(110) HfSnS4 surface (Imma, No. 74), 7.7 Å film by optB88-vdW (remark: doubtful: it includes the strain energy of another functional's geometry) => surface energy 0.5 J/m²
Mg5ZnS6 (Cmmm, No. 65), neutral Mg vacancy (site 3 of 3), 24-atom cell, from the pure elements by SevenNet-0 (machine-learned potential) => ΔEf 4.5 eV
(11-20) In2Al3P4As surface (R3m, No. 160), 8.0 Å film by DFT (r2SCAN) => E_vac − E_CBM 4.1 eV
Li2AlGa2As (P3m1, No. 156) by DFT (PBEsol) => mean atomic volume 18 Å³/atom
(100) Sr2HfRuO6 surface (I4/m, No. 87), 11.4 Å film by hybrid DFT (HSE06) => magnetic moment 0.2 μB/atom
(10-10) MnPtTe2 surface (P-3m1, No. 164), 14.8 Å film by MACE-MPA-0 (machine-learned potential) => surface energy 0.2 J/m²
Cs2PtC2 (P-3m1, No. 164), neutral C vacancy, 30-atom cell, from the pure elements by DFT (PBEsol) => ΔEf 4.0 eV
Mn2As (P4/nmm), (100) surface, 3.6 Å film by DFT (PBEsol) => DOS within ~0.2 eV of EF 0.924 states/eV per atom, degree of spin polarisation around EF -29.77 %, max. atomic spin moment ms 3.162 Bohr magnetons
orthorhombic PdS2 by rVV10 => lattice parameter a 5.594 Å, unit-cell edge length b 5.666 Å, lattice parameter c 7.490 Å, ρ 4.771 g/cm^3, avg. NN distance rNN 2.202 Å, mean interlayer d-spacing 3.745 Å; vs experiment: a = 5.46, b = 5.541, c = 7.531 Å (diffraction, on the paper's own axes), density = 4.71 g/cm³ (orthorhombic)
Co3NiSi8 (Pm-3m, No. 221) by SCAN => DOS within ~0.4 eV of EF 0.238 states/eV per atom
GaB3N3As (Cm), sheet, 2 layers by DFT (LDA) => computed electronic band gap 0.0 eV
Nb5CN4 (I4/m, No. 87), neutral Nb vacancy (next to 2 C and 4 N), 30-atom cell, from the pure elements by PET-OMAD-S (machine-learned potential) => ΔEf 1.3 eV
KBr (R-3m, No. 166), K-site Ba, under -2.4% of biaxial strain in the (111) plane, 6.25% Ba by hybrid DFT (HSE06) => computed largest gap near EF 5.083 eV, computed energy gap between occupied and unoccupied states 0.000 eV, total spin magnetic moment of the cell 0.998 Bohr magnetons, max. atomic spin moment ms 0.007 Bohr magnetons; vs experiment: undoped KBr (Fm-3m): band gap = 7.4 eV
(010) GeZrO4 surface (P2_1/m, No. 11), 7.4 Å film by DFT (PBE) => computed minimum direct band gap 3.420 eV
AlN, neutral N vacancy in a sheet, 32-atom cell by optB88-vdW => E_vac − E_CBM 2.8 eV
Hf2PbSi3N8 (Pm) by DFT (PBEsol) (remark: doubtful: it includes the strain energy of another functional's geometry) => formation enthalpy -1.0 eV/atom